Formula & Symmetry & Case & Method & Remark & Result & experimental value \\
\hline
B3 beryllium selenide & - & - & r²SCAN-L & - & volume 17 Å³ per atom & - \\
Pt$_2$Se$_3$Te & P3m1 & - & optB88-vdW & - & density of states within about 0.2 eV of the Fermi level 0.293 states/eV per atom & - \\
In$_3$NiLa$_4$ & Pmm2 & - & HSE & - & energy of formation -0.5 eV per atom & - \\
ScFePt2 & C2/m & - & DFT-LDA & - & density of states within about 0.4 eV of the Fermi level 0.912 states/eV per atom; spin polarisation near the Fermi level -77.97 %; largest spin moment on one atom 2.587 μB & - \\
strontium peroxide & Immm & - & HSE & - & volume 15 Å³ per atom & SrO2 (I4/mmm): volume = 13.76 Å³/atom (diffraction) \\
Cu$_2$As & P4/nmm & - & GGA-PBEsol & without LO-TO splitting & top optical phonon 234 cm⁻¹ & - \\
SnPb$_2$S$_2$Te & P$\bar{3}$m1 & -1.2% uniaxial strain parallel to [0001] & HSE & - & calculated band gap 0.5 eV & - \\
HfBa$_2$S$_4$ & I4/mmm & -1.5% equibiaxial strain in (001) & GGA-PBEsol & - & energy relative to the unstrained cell 5.673 meV/atom; mean in-plane stress, positive in tension -2.361 GPa & - \\
Ta2CuAl5 & P4/mmm & - & mBEEF & doubtful: it includes the strain energy of another functional's geometry & energy of formation -0.2 eV per atom & - \\
Al$_2$ZnW & I$\bar{4}$m2 & -1% equibiaxial strain in (001) & r²SCAN & - & volume 14 Å³ per atom & - \\
HfBi$_2$PbO$_6$ & R3 & - & GGA-PBEsol & doubtful: two programs disagree under PBEsol; without LO-TO splitting & top optical phonon 599 cm⁻¹ & - \\
Rb$_2$SiH$_6$ & Fm$\bar{3}$m & - & DFT-LDA & - & elastic constant C44 13.48 GPa; Poisson's ratio (Hill average) 0.282; longitudinal speed of sound in a polycrystal 3.797 km/s; transverse speed of sound in a polycrystal 2.092 km/s; elastic Debye temperature 293.0 K & - \\